First-principles data

We ran r2SCAN+D3(BJ) on C10H6As4O4 (Fmmm, #69) (remark: doubtful) and found that its cell parameter a is 6.519 angstrom.
When La4Sn2O (I4/mmm, #139) is calculated with DFT (r2SCAN), the cell parameter a is 4.867 angstrom, the c-axis length is 17.65 angstrom, the theoretical density is 6.428 g/cm3 and the avg. NN distance r_NN is 2.866 angstrom.
We ran r2SCAN+D3(BJ) on ZrW2MoSe3S5 (Pm, #6) (under uniaxial strain of +1% in the [100] direction) and found that its cell parameter a is 5.811 angstrom, its b-axis lattice constant is 3.286 angstrom, its c-axis length is 12.60 angstrom, its theoretical density is 6.574 g/cm3, its avg. NN distance r_NN is 2.458 angstrom and its minimum first-shell distance around Zr is 2.482 angstrom.
We ran DFT (r2SCAN) on Sn2TiO4 (P4_2/mbc, #135) ((001) biaxial strain, ε = +3%) and found that its cell parameter a is 8.797 angstrom, its c-axis length is 5.874 angstrom, its theoretical density is 5.104 g/cm3, its avg. NN distance r_NN is 2.023 angstrom, its minimum first-shell distance around O is 1.981 angstrom and its longest O–neighbour distance in the first coordination sphere is 2.256 angstrom. Measurements on unstrained Sn2TiO4 (P42/mbc) find a = 8.492, c = 5.923 Å (X-ray diffraction).
When PdSiTe (Pca2_1, #29) is calculated with DFT (r2SCAN), the cell parameter a is 6.208 angstrom, the b-axis lattice constant is 6.322 angstrom, the c-axis length is 6.185 angstrom, the theoretical density is 7.173 g/cm3, the avg. NN distance r_NN is 2.493 angstrom and the minimum first-shell distance around Te is 2.604 angstrom.
When WAg (Pm-3m) (at 12 GPa) is calculated with DFT (r2SCAN), the cell parameter a is 3.146 angstrom, the theoretical density is 15.56 g/cm3, the avg. NN distance r_NN is 2.725 angstrom, the minimum first-shell distance around W is 2.725 angstrom, the longest W–neighbour distance in the first coordination sphere is 2.725 angstrom and the volume change is -4.773 %.
We ran DFT (r2SCAN) on ilmenite NiTiO3 (R-3, #148) (R-3 ordering, 25% unlike pairs) and found that its cell parameter a is 5.030 angstrom, its c-axis length is 13.73 angstrom, its theoretical density is 5.119 g/cm3 and its avg. NN distance r_NN is 1.906 angstrom. As measured, NiTiO3 (hexagonal, R-3) has a density of 5 g/cm³ (298 K). As measured, NiTiO3 (R-3) has a = 5.028, c = 13.767 Å (single crystal, 100 K, single-crystal X-ray diffraction).
We ran DFT (r2SCAN) on As4Te3 (R-3m, #166) ((0001) biaxial strain, ε = -0.8%) and found that its cell parameter a is 3.963 angstrom, its c-axis length is 41.08 angstrom, its theoretical density is 6.085 g/cm3, its avg. NN distance r_NN is 2.770 angstrom, its minimum first-shell distance around Te is 2.804 angstrom and its longest Te–neighbour distance in the first coordination sphere is 2.971 angstrom.